Crystal	Space group	System	Method	Average volume per atom [Å3/atom]	lab value
In2AlPAs2	Cm	at 4.5 GPa	PET-OMat-S (machine-learned potential)	24.6	-
AsIn6P5	Cm	+2% uniaxial strain along [001]	GGA-PBEsol	25.9	-
GeIrLa	I41md	-0.8% uniaxial strain along [001]	PET-OMat-S (machine-learned potential)	23.1	-
CO2	P3121	-	r²SCAN	7.1	CO2 (Pa-3): volume 14.82 Å³/atom (150 K, diffraction)
ordered Sn0.125Si0.375Ge0.5	Cm	Cm order with 46% unlike pairs	r²SCAN	22.9	-
CsCl-type AuCs	Pm-3m	at 1 GPa	r²SCAN	36.9	AuCs (Pm-3m) at ambient pressure: volume 38.60 Å³/atom (293 K, diffraction)
Ag2HN	R3m	-	PBE+D3(BJ)	13.1	-
ordered W0.5Mo0.5	Cmmm	+1% biaxial strain in the (010) plane	PET-OMat-S (machine-learned potential)	16.2	-